DFT results

Formula & Space group & System & Method & Remark & Theoretical bandgap [eV] & observed \\
\hline
ZnS (zinc(II) sulfide) & R3m & (11$\bar{2}$0) face, thickness t = 3.8 Å & PBEsol+D3(BJ) & - & 3.51 & ZnS (sphalerite, F-43m): band gap = 3.8 eV (p-type) \\
ThOSe & P4/nmm & - & r²SCAN+D3(BJ) & - & 1.23 & band gap = 1.65 eV (single crystal, single-crystal optical absorption) \\
Mo$_{2}$SSe$_{3}$ & Pmn2$_{1}$ & - & r²SCAN+rVV10 & - & 0.91 & - \\
GaAl$_{2}$SbAs$_{2}$ & I$\bar{4}$m2 & (100) face, thickness t = 6.3 Å & DFT-r2SCAN & - & 0.25 & - \\
B1 zinc(II) oxide & - & - & DFT-PBEsol & - & 0.87 & ZnO (hexagonal, P63mc): band gap = 3.3 eV \\
SiO2 & P21 & - & revTPSS & - & 5.96 & SiO2 (phase not stated): band gap = 9.0 eV (300 K) \\
Sn$_{3}$GeTe$_{4}$Se$_{4}$ & - & 2D sheet & HSEsol & - & 0.00 & - \\
Al$_{5}$AsP$_{2}$Sb$_{2}$ & P1 & - & HSE06@PBE & - & 1.82 & - \\
CdZnMo$_{2}$O$_{8}$ & P2 & - & DFT-PBEsol & - & 2.25 & - \\
Ca2TiSnO6 & P4/mmm & - & DFT-r2SCAN & - & 3.28 & - \\
α-germanium monoselenide & Pnma & 2D sheet, N = 4 layers & rev-vdW-DF2 & - & 0.88 & GeSe (Pnma): band gap = 1.26 eV (nanostructure, 4 layers, diffuse reflectance) \\
cubic BAs & F-43m & (110) surface, 20.4 Å film & PBE+D3(BJ) & - & 0.38 & BAs (cubic, F-43m): band gap = 2.1 eV (single crystal, (110) face, approximate, interior of cleaved surface, p-type, possible tip-induced band bending, scanning tunnelling spectroscopy) \\
SnSi2 & Fddd & - & DFT-PBEsol & - & 0.00 & - \\
hcp zinc metal & P6$_{3}$/mmc & (0001) face, thickness t = 10.2 Å & PBE+D4 & - & 0.00 & bulk Zn (P63/mmc): band gap = 0 eV (a metal, no gap) \\
InAl3As4 & Cc & - & DFT-r2SCAN & - & 1.75 & - \\
α-cristobalite germanium oxide & P4$_{1}$2$_{1}$2 & - & HSE06@PBE & - & 5.30 & GeO2 (rutile, P42/mnm): band gap = 4.68 eV \\
GeP (germanium monophosphide) & C2/m & - & HSE06@PBE & - & 0.73 & band gap = 0.9 eV \\
zinc-blende ZnTe & - & (110) face, thickness t = 19.3 Å & DFT-PBEsol & - & 1.52 & bulk ZnTe (sphalerite, F-43m): band gap = 2.2 eV \\
Bi$_{2}$Sb$_{2}$Se$_{3}$Te$_{3}$ & Cm & 2D sheet, N = 2 layers & HSE06@PBE & - & 0.58 & - \\
1T-SnSe2 & P-3m1 & sheet, 5 layers & GLLB-SC & - & 1.14 & bulk SnSe2 (P-3m1): band gap = 1.03 eV \\
Pb$_{2}$CdHg$_{3}$Se$_{2}$Te$_{4}$ & Cm & - & DFT-PBEsol & - & 0.54 & - \\
Ge$_{3}$SiO$_{8}$ & P2/m & - & DFT-HSE06 & - & 4.08 & - \\
Ge$_{2}$N$_{2}$O & Cmc2$_{1}$ & (010) face, thickness t = 11.7 Å & WC & - & 1.77 & - \\
LaOBiS2 & P4/nmm & sheet, 2 layers & DFT-r2SCAN & - & 0.83 & bulk LaOBiS2 (tetragonal layered, CeOBiS2 type, P4/nmm): band gap = 1.0 eV (powder, diffuse reflectance) \\
corundum-type indium sesquioxide & - & (0001) face, thickness t = 4.8 Å & HSE06@PBE & - & 2.66 & bulk In2O3 (corundum type, R-3c): band gap = 3.0 eV (approximate) \\
Na3As-type trisodium antimonide & - & (10$\bar{1}$0) face, thickness t = 9.2 Å & DFT-HSE06 & doubtful: the step to a band edge, which was taken from another method's bands, may not hold here & 0.00 & Na3Sb (hexagonal, Na3As type, P63/mmc): band gap = 1.1 eV (n-type) \\
Sn2SiGe3N8 & Pm & - & optB86b-vdW & - & 1.45 & - \\
Cd$_{5}$S$_{3}$Se$_{2}$ & R3m & (11$\bar{2}$0) face, thickness t = 4.3 Å & MS2 & - & 2.27 & - \\
C14 ScMn$_{2}$ & P6$_{3}$/mmc & (10$\bar{1}$0) face, thickness t = 8.4 Å & DFT-r2SCAN & doubtful & 0.00 & - \\
Sr2HfZrO6 & I4/m & - & DFT (LDA) & - & 3.77 & - \\
L10 PdPt & - & (101) face, thickness t = 6.8 Å & DFT-PBEsol & - & 0.00 & - \\
NbNO & I4$_{1}$md & - & HSE06@PBE & - & 2.42 & NbNO (P21/c): optical gap = 2.1 eV (at an unstated temperature, on a film) \\